Calculated properties

Crystal, Symmetry, System, Functional, Remark, Result, experiment
VSe, Cmcm, +2% biaxial strain in the (001) plane, MACE-MPA-0 (machine-learned potential), doubtful: it relaxed to a cell whose proportions differ from the given one's by over 8%, E_strained − E_unstrained 3.396 meV atom⁻¹; mean biaxial stress (tension positive) 1.474 GPa, -
GaAlO3, #161, (0001) plane strained biaxially by +1.5%, PET-OMat-S+D3(BJ) (machine-learned potential), -, cell volume per atom 9.4 A^3/atom, -
Sr3Fe2O5, #71, -, DFT-r2SCAN, -, net magnetization 0.67 μB per atom, -
KTiHf2O6, #12, -, MACE-MPA-0 (machine-learned potential), -, modulus of rigidity (Hill average) 34.23 GPa; Young's modulus (Voigt–Reuss–Hill average) 90.76 GPa; VRH Poisson's ratio 0.326; polycrystalline longitudinal sound velocity 4.755 km/s; transverse wave speed c_T in a polycrystalline solid 2.418 km/s; Debye temperature from elastic wave velocities 324.9 K, -
CoNiSi2, #31, -, MACE-MPA-0 (machine-learned potential), -, cell volume per atom 11.8 A^3/atom, -
Ti4CN3, #65, "+2% biaxial strain parallel to (001), zero out-of-plane strain", DFT-PBEsol, -, density of electronic states g(E) within roughly 0.2 eV on either side of the Fermi level 0.368 states/eV per atom; E_strained − E_unstrained 15.63 meV atom⁻¹; mean biaxial stress (tension positive) 12.90 GPa, -
HfTiTa2Si8, #6, -, PET-OMAD-S (machine-learned potential), -, lowest Γ-point phonon frequency excluding acoustic modes (imaginary reported as negative) 100.0 cm^-1, -
In4SbAs3, #215, (001) plane strained biaxially by +1%, MACE-MPA-0 (machine-learned potential), without LO-TO splitting, maximum zone-center phonon frequency (no LO-TO splitting) 196 cm^-1, -
PbSe, #139, -, DFT (LDA), -, modulus of rigidity (Hill average) 32.98 GPa; Young's modulus (Voigt–Reuss–Hill average) 83.65 GPa; VRH Poisson's ratio 0.268, "PbSe (Fm-3m): Young's modulus 65.2 GPa (300 K, ultrasonic pulse-echo), Poisson's ratio 0.28; PbSe (clausthalite, Fm-3m): shear modulus 25.9 GPa"
Cs2TiCl3Br3, #160, -, DFT-PBEsol, without LO-TO splitting, maximum zone-center phonon frequency (no LO-TO splitting) 319 cm^-1, -
In4GaAlP6, #156, -, DFT (LDA), -, hole effective mass m_h* harmonically averaged over directions 0.199 m0, -
Sc2AlN3, C2/m, -4.5% uniaxial strain along [100], DFT-PBEsol, -, calculated VBM–CBM gap 0.16 eV, -
Ti2NbAl5, #25, (100) plane strained biaxially by -1%, WC, -, density of electronic states g(E) within roughly 0.2 eV on either side of the Fermi level 0.488 states/eV per atom, -
Pb2HfTiO6, P4mm, -1.5% biaxial strain in the (100) plane, DFT-PBE, -, calculated density 8.990 g cm⁻³; average distance from each atom to its closest neighbor 2.058 Å; longest O bond length in the first coordination shell 2.078 Å; ε_⊥ (normal to the (100) plane) 0.983 %, -
FeCoB2, #11, under uniaxial strain of +0.75% in the [010] direction, DFT-PBE, -, net magnetization 0.26 μB per atom, -
AlB5N4P2, Cm, -, rev-vdW-DF2, -, a-axis lattice constant 14.43 Å; unit-cell edge length b 2.807 Å; lattice parameter c 9.274 Å; calculated density 2.179 g cm⁻³; average distance from each atom to its closest neighbor 1.574 Å; lattice angle β of the conventional cell 126.2 °, -
cubic Ba2CaWO6, -, -, GLLB-SC, -, electron effective mass 1.18 m0, -
Ag2CuBr3, #164, -, DFT-PBEsol, -, E_form -0.31 eV atom⁻¹, -
fluorite-type SrCl2, -, -, HSE06@PBE, -, calculated VBM–CBM gap 6.68 eV, band gap 7.5 eV (Cl K and L2)
WPCl, P-6m2, -, rev-vdW-DF2, -, cell volume per atom 17.5 A^3/atom, -
PbO, #31, (010) plane strained biaxially by -0.8%, rev-vdW-DF2, -, cell volume per atom 18.9 A^3/atom, unstrained PbO (P4/nmm): volume 19.64 Å³/atom (diffraction)
Ti3GeO8, #3, -, revPBE, -, hole effective mass m_h* harmonically averaged over directions 1.780 m0, -
Sc4AlN5, I4/mmm, at 5 GPa, DFT-PBE, -, volumetric change -2.339 %, -
TaVCN, #157, under uniaxial strain of -1.5% in the [11-20] direction, DFT-PBEsol, -, density of electronic states g(E) within roughly 0.4 eV on either side of the Fermi level 0.599 states/eV per atom; E_strained − E_unstrained 3.585 meV atom⁻¹; uniaxial stress (tension positive) -7.537 GPa, -
Ni3In2PBr, R3m, +1% biaxial strain in the (0001) plane, PET-OMat-S (machine-learned potential), -, E_strained − E_unstrained 1.329 meV atom⁻¹; mean biaxial stress (tension positive) 1.187 GPa, -
MgZn3S4, #156, -, DFT-PBEsol, -, C33 133.7 GPa; C44 21.58 GPa, -
SnGeO4, P21/c, +0.5% biaxial strain in the (001) plane, DFT-PBE, -, cell volume per atom 11.2 A^3/atom, -
AuNaTe4, #13, -, PBE+rVV10L, doubtful: it includes the strain energy of another functional's geometry, E_form -0.22 eV atom⁻¹, -
ceria (CeO2), Fm-3m, +1% biaxial strain in the (111) plane, DFT-PBEsol, -, calculated VBM–CBM gap 1.93 eV, unstrained CeO2 (Fm-3m): band gap 3.2 eV (approximate value)
Mo4S3Se5, P3m1, -0.8% biaxial strain in the (0001) plane, MACE-MPA-0+D3(BJ) (machine-learned potential), -, cell volume per atom 19.1 A^3/atom, -
CsRbPb2Br6, #123, -, DFT-PBE, -, calculated density 4.288 g cm⁻³; average distance from each atom to its closest neighbor 3.235 Å; a-axis lattice constant 5.994 Å; lattice parameter c 23.98 Å; average Pb-site bond length (6 nearest neighbors) 2.997 Å, -
Ta2GaAl, #47, (001) plane strained biaxially by -1.5%, DFT-PBEsol, -, a-axis lattice constant 2.767 Å; unit-cell edge length b 4.071 Å; lattice parameter c 5.655 Å; calculated density 11.96 g cm⁻³; average distance from each atom to its closest neighbor 2.767 Å; shortest center-to-vertex distance in the Al coordination polyhedron 2.767 Å, -